Compound; Space group; Case; Functional; Result; lab value
stishovite (SiO2); P42/mnm; (100) surface, 4.2 Å film; GLLB-SC; theoretical VBM–CBM gap 8.42 eV; bulk SiO2 (P42/mnm): optical gap 8.75 eV (single crystal, 290 K, optical absorption threshold)
cubic Co(001) surface; No. 225; 19.4 Å thin film; GGA-PBEsol; theoretical VBM–CBM gap 0.00 eV; bulk Co (A1, Fm-3m): band gap 0 eV (metallic, no gap)
orthorhombic HfTi3O8; No. 71; -; GGA-PBE; "density 5.569 g/cm^3; ⟨dNN⟩ 1.975 angstrom; length of lattice vector a 6.075 angstrom; unit-cell edge length b 6.622 angstrom; lattice parameter c 6.672 angstrom; Ti–neighbour distance averaged over the 6 closest atoms 1.986 angstrom"; -
orthorhombic ZrTiNbN3; No. 44; neutral antisite Ti on the Zr sublattice, 30 atoms/cell; GGA-PBEsol; DOS near EF (about ±0.4 eV) 0.411 states/eV per atom; -